Simulation summary

Formula & Space group & Case & Theory & Remark & Result & measured \\
\hline
In2EuSiGe & I4mm & - & GGA-PBEsol & - & maximum site-projected spin moment 6.558 μ_B & - \\
Be12Co & I4/mmm & -1% biaxial strain in the (001) plane & WC & - & DOS within ~0.4 eV of EF 0.165 states/eV per atom; ΔE vs. the undeformed cell 2.026 meV per atom; mean in-plane stress (negative in compression) -4.124 GPa & - \\
VTaN2 & Imm2 & -3% uniaxial deformation along [010] & GGA-PBE & - & longest center-to-vertex distance in the V coordination polyhedron 2.199 Å; mean transverse normal strain 0.544 % & - \\
CdZnTe2 & P3m1 & - & optB88-vdW & - & direction-averaged hole mass mh (harmonic mean) 0.198 m_e & - \\
CuCoFe & P3m1 & - & GGA-PBEsol & - & density 9.127 g/cc; average nearest-neighbor distance 2.444 Å; cell length a 2.465 Å; c 6.163 Å; average distance from the Cu site to its 12 nearest neighbors 2.499 Å & - \\
Co5Fe & P-3m1 & - & WC & - & net magnetic moment μ 1.77 μB per atom & - \\
YInAl2N4 & P2/m & - & PET-OMAD-S (machine-learned potential) & without LO-TO splitting & highest-frequency Γ mode without LO–TO splitting 650 cm^-1 & - \\
Hf2CN & R-3m & -1% equibiaxial strain in (0001) & MACE-MPA-0 (machine-learned potential) & - & ΔE vs. the undeformed cell 4.587 meV per atom; mean in-plane stress (negative in compression) -6.223 GPa & - \\
orthorhombic CaCl2 & Pnnm & - & r2SCAN meta-GGA & - & cell length a 6.249 Å; b lattice parameter 6.489 Å; c 4.155 Å; density 2.188 g/cc; average nearest-neighbor distance 2.743 Å & a = 6.24, c = 4.2 Å (on the paper's own axes), density = 2.15 g/cm³ (hydrophilite) \\
Ti3Zr4N7 & C2/m & -1% equibiaxial strain in (001) & GGA-PBEsol & - & cell length a 13.53 Å; b lattice parameter 3.085 Å; c 7.694 Å; density 6.760 g/cc; average nearest-neighbor distance 2.151 Å; shortest bond length from Ti to its first coordination sphere 2.105 Å & - \\
cubic ZrBaO3 & Pm-3m & - & DFT-LDA & - & static relative permittivity 59.6 & static permittivity = 43 (ceramic, at 1 MHz) \\
NbTiBa2O6 & P4/mmm & - & GGA-PBE & - & V/N 13.6 A^3/atom & - \\
InAlAsSb & R3m & - & GGA-PBE & doubtful & DOS within ~0.2 eV of EF 0.034 states/eV per atom & - \\
RuFeCS & Pmn21 & - & GGA-PBE & doubtful: it includes the strain energy of another functional's geometry & enthalpy of formation 0.30 eV per atom & - \\
ZnBeS2 & R3m & - & AM05 & - & direction-averaged hole mass mh (harmonic mean) 0.471 m_e & - \\
CdO & F-43m & (001) in-plane biaxial strain of +1.5%, no out-of-plane cell relaxation & PET-OMat-S (machine-learned potential) & without LO-TO splitting & highest-frequency Γ mode without LO–TO splitting 297 cm^-1 & unstrained CdO (rocksalt, Fm-3m): highest zone-centre phonon = 262 cm⁻¹ (infrared measurements) \\